DFT results

formula & symmetry & functional & result & measured \\
\hline
MgGa$_{2}$GeN$_{4}$ & I$\bar{4}$2m & DFT (r2SCAN) & net magnetic moment 0.0 μB per atom & - \\
IrPS & P2$_{1}$3 & hybrid DFT (HSE06) & calculated band gap 2.7 eV & - \\
Sr2Mn3As2O2 & I4/mmm & DFT (r2SCAN) & volume 18 Å³ per atom & - \\
CoBe4Al & F-43m & hybrid DFT (HSE06) & calculated least direct gap 0.97 eV & - \\
Be7P2N8 & F-43m & DFT (PBE) & bulk modulus 240 GPa & - \\
BeGa$_{3}$AsTe$_{4}$ & P1 & hybrid DFT (HSE06) & calculated band gap 1.9 eV & - \\
KLiSiN$_{2}$ & Cccm & hybrid DFT (HSE06) & volume 13 Å³ per atom & - \\
RuRh$_{8}$ & I4/mmm & DFT (r2SCAN) & density 12.45 g/cm³; energy above competing phases -2 meV/atom; cohesive energy 5.52 eV/atom; states at Fermi level 1.02 per eV per atom & - \\
sperrylite (PtAs$_{2}$) & - & DFT (PBE) & density 10.31 g/cm³; energy above competing phases -351 meV/atom; cohesive energy 4.34 eV/atom & density = 10.58 g/cm³ (sperrylite, 298 K) \\
Tl4GeS4 & Cc & r²SCAN+rVV10 & volume 27 Å³ per atom & volume = 27.51 Å³/atom (diffraction) \\
BaPa2O6 & R32 & hybrid DFT (HSE06) & calculated band gap 5.0 eV & - \\
RbAgO$_{2}$ & Cmcm & r²SCAN+rVV10 & calculated band gap 1.4 eV & - \\